Computed values

AgRbCO3 (Ibca) by r2SCAN meta-GGA -> atomic volume 15.7 Å³ per atom
CsUF6 (R-3) by r2SCAN+rVV10 -> atomic volume 18.2 Å³ per atom; vs observed: volume = 19.58 Å³/atom (diffraction)
Heusler Ni2ZrIn (Fm-3m) by r2SCAN meta-GGA -> atomic volume 15.4 Å³ per atom
Pt8Sr8PoTe7O48 (P312) by r2SCANh -> atomic volume 14.2 Å³ per atom
Tl2Ti4O9 (C2/m) by r2SCAN+rVV10 -> atomic volume 13.7 Å³ per atom; vs observed: volume = 13.78 Å³/atom (diffraction)
Ga15CoCu16Se24S8 (P1) by r2SCAN meta-GGA -> atomic volume 20.9 Å³ per atom
RaBePO4F (Cc) by r2SCAN+rVV10 -> atomic volume 12.8 Å³ per atom
Al31InC16Se8S8 (P1) by r2SCANh -> atomic volume 15.9 Å³ per atom
Ti6Ga2P (P-62m) by r2SCAN meta-GGA -> atomic volume 15.9 Å³ per atom
ZrMg2Sc2 (I4/mmm) by r2SCAN meta-GGA -> atomic volume 23.3 Å³ per atom
Bi3O2S3 (I4/mmm) by r2SCAN+rVV10 -> atomic volume 20.5 Å³ per atom; vs observed: volume = 20.31 Å³/atom (diffraction)
SnTi2 (P-62m) by r2SCAN meta-GGA -> atomic volume 19.0 Å³ per atom; vs observed: SnTi2 (P63/mmc): volume = 17.81 Å³/atom (diffraction)